## tetragonal Pb6SiGeO2 (space group P4/mmm, no. 123)
HSE06 results
volume: 24 Å³ per atom

## tetragonal TaNi6As (space group P4/mmm, no. 123)
MACE-MPA-0 (machine-learned potential) results
formation energy: -0.2 eV per atom

## tetragonal Hf4WN4 (space group I4/m, no. 87)
MACE-MPA-0 (machine-learned potential) results
lowest optical phonon at the zone centre (negative if imaginary): 46.87 cm⁻¹

## monoclinic CrHfCN (space group P21/c, no. 14)
r2SCAN results
net magnetic moment: 0.7 μB per atom

## cubic Mg2Sc6O (space group Fm-3m, no. 225), at p = 6 GPa
HSE06 results
density of states within about 0.2 eV of the Fermi level: 0.668 states/eV per atom

## NbCr3C4 (space group Fmm2)
HSE06 results
formation energy: 0.4 eV per atom

## monoclinic Co2PtNi8 (space group C2/m, no. 12)
MACE-MPA-0 (machine-learned potential) results
shear modulus (Hill average): 100.5 GPa
Young's modulus (Hill average): 261.4 GPa
Poisson's ratio (Hill average): 0.301
longitudinal speed of sound in a polycrystal: 5.841 km/s
transverse speed of sound in a polycrystal: 3.118 km/s
elastic Debye temperature: 460.4 K

## monoclinic Sc3As2Se (space group C2/m, no. 12), Immm ordering
LDA results
density of states within about 0.4 eV of the Fermi level: 0.354 states/eV per atom

## cubic GdO2 (space group Fm-3m, no. 225)
SevenNet-l3i5 (machine-learned potential) results
energy relative to the C2/m structure: 193.5 meV/atom

## monoclinic S2As2O9 (space group P21/c, no. 14)
r2SCAN+D3(BJ) results
volume: 14 Å³ per atom
lab value: volume 14.13 Å³/atom (diffraction)

## rhombohedral RuCo2CuAl4 (space group R-3m, no. 166)
MACE-MPA-0 (machine-learned potential) results
volume: 12 Å³ per atom

## monoclinic La6Bi3PSe2 (space group C2/m, no. 12)
HSE06 results
density of states within about 0.4 eV of the Fermi level: 0.305 states/eV per atom

## δ-AuSn, +1% isotropic strain within the (0001) plane
r2SCAN results
volume: 23 Å³ per atom
lab value: unstrained AuSn (P63/mmc): volume 22.35 Å³/atom (diffraction)

## tetragonal CsRb2PO4 (space group I-42m, no. 121)
r2SCAN results
formation energy: -2.3 eV per atom

## orthorhombic Y6AsS4 (space group Cmcm, no. 63)
HSE06 results
remark: doubtful: it includes the strain energy of another functional's geometry
formation energy: -1.9 eV per atom

## PbTa5Ge6 (space group Cmmm)
PET-OMat-S (machine-learned potential) results
volume: 19 Å³ per atom

## monoclinic ScAs3Se4Te2 (space group Cm, no. 8)
B3LYP results
remark: doubtful
computed smallest direct gap: 1.370 eV

## monoclinic Lu2SSe2 (space group C2, no. 5)
PBEsol results
remark: doubtful: it relaxed to a cell whose proportions differ from the given one's by over 8%
volume: 25 Å³ per atom

## tetragonal Ba5SrLa2Cd8 (space group I4/mmm, no. 139)
PBEsol results
formation energy: -0.3 eV per atom

## ZnSiPSb (space group Cc)
PBEsol results
formation energy: -0.1 eV per atom

## anatase-type stannic oxide
r2SCAN+SOC results
mean electron effective mass: 0.24 electron masses
lab value: SnO2 (P42/mnm): electron mass 0.3 m_e (density-of-states)

## nitronium nitrate (nitrogen pentoxide)
HSE06+BSE results
binding energy of the lowest direct exciton: 1.779 eV

## gamma-titanium aluminide (space group P4/mmm, no. 123), under uniaxial strain of +1.5% in the [110] direction
LDA results
lowest optical phonon at the zone centre (negative if imaginary): 266.0 cm⁻¹

## tetragonal Fe4Co3 (space group I4/mmm, no. 139), at p = 8 GPa
PBEsol results
volume: 11 Å³ per atom

## Ca6TaSO7 (space group F-43m)
PBEsol results
bulk modulus: 93 GPa

## CuAl2-type AgIn2
r2SCAN+D3(BJ)-ATM+SOC results
density of states within about 0.2 eV of the Fermi level: 0.380 states/eV per atom

## monoclinic Sn3Si3N8 (space group C2, no. 5), under uniaxial strain of +0.5% in the [001] direction
PET-OMat-S+D3(BJ) (machine-learned potential) results
volume: 12 Å³ per atom

## monoclinic C26H16Se2 (space group P21/c, no. 14)
r2SCAN+D3(BJ) results
volume: 10 Å³ per atom

## MgZn3SSe3 (space group P3m1)
PET-OMat-S (machine-learned potential) results
elastic constant C44: 19.16 GPa
Poisson's ratio (Hill average): 0.313
longitudinal speed of sound in a polycrystal: 4.458 km/s
transverse speed of sound in a polycrystal: 2.328 km/s
elastic Debye temperature: 270.5 K

## monoclinic CsCrAs2S7 (space group C2, no. 5), lattice parameters set to CsCrP2S7 values
HISS results
net magnetic moment: 0.3 μB per atom

## CdI2-type vanadium ditelluride, -1.5% isotropic strain within the (0001) plane
LDA results
net magnetic moment: 0.0 μB per atom

## tetragonal Zr2Ta2FeCo (space group P4212, no. 90)
r2SCAN results
formation energy: 0.0 eV per atom